Calculated properties

GeO2 (Ima2) (-1% uniaxial strain along [100]) was studied in HSE, where its calculated band-gap energy equals 5.66 eV. In experiments on unstrained GeO2 (rutile, P42/mnm), the optical gap is 5.35 eV (direct-allowed transition).
AgLaSr2F8 (I4/mmm) (on the lattice of Ca2LaAgF8) was studied in GGA-PBEsol, where its calculated minimum vertical band gap equals 3.521 eV.
zinc blende BP (-2.4% uniaxial strain along [001]) was studied in PET-MAD-S 1.6 (machine-learned potential) (remark: without LO-TO splitting), where its highest-frequency Γ mode without LO–TO splitting equals 818 cm-1. In experiments on unstrained BP (zinc blende, F-43m), the highest zone-centre phonon is 794 cm⁻¹ (300 K, Raman scattering).
Co2Si (Fm-3m) was studied in GGA-PBEsol, where its ΔHf equals -0.23 eV atom⁻¹. Measurements on Co2Si (Co2Si type, orthorhombic, Pnma) find a formation enthalpy of -27.6 kcal/mol.
MoHfSe2Te2 (P-6m2) (on the lattice of TiMoSe2Te2) was studied in rVV10+SOC, where its calculated band-gap energy equals 0.00 eV.
Within GGA-PBEsol, Ca3Ag2Zn2P4 (P-3m1) is found to have an average volume per atom of 19.6 Å³/atom.
Within HSEsol, PtPdW (Cmcm) (+3.6% biaxial strain in the (100) plane, other dimensions held) is found to have a calculated band-gap energy of 0.00 eV.
P2OS2 (Cmc2_1) (on the lattice of As2OS2) was studied in r2SCAN+D3(BJ), where its lowest optical-branch frequency at the BZ center (negative for an imaginary mode) equals 53.56 cm-1.
Mg2ZnIn2Se6 (P1) was studied in r²SCAN, where its average volume per atom equals 27.4 Å³/atom.
SnRh3CaGe (P-6m2) was studied in GGA-PBEsol, where its bulk modulus equals 138 GPa.
Within GGA-PBEsol, ZnLi2GeSe4 (I-42m) is found to have a lowest optical-branch frequency at the BZ center (negative for an imaginary mode) of 65.80 cm-1.
CuAg3S2 (R-3m) was studied in GGA-PBEsol, where its lattice parameter along the a axis equals 7.767 Å, its cell parameter along the c axis equals 8.049 Å, its calculated density equals 5.345 g/cm³ and its ⟨dNN⟩ equals 2.207 Å. Experimentally, CuAg3S2 (jalpaite, I41/amd) has a density of 6.82 g/cm³ (measured density).
Within r2SCAN+rVV10, Cs6H4IBr (C2/m) is found to have an average volume per atom of 37.5 Å³/atom.
HfSn2S3Se3 (P3m1) was studied in HSE06+D3(BJ), where its lowest optical-branch frequency at the BZ center (negative for an imaginary mode) equals 23.08 cm-1.
Within GGA-PBEsol, Sr2AuP (R3m) is found to have a ΔHf of -0.81 eV atom⁻¹.
InLuCsF7 (Amm2) was studied in SevenNet-0 (machine-learned potential), where its lowest optical-branch frequency at the BZ center (negative for an imaginary mode) equals 52.36 cm-1.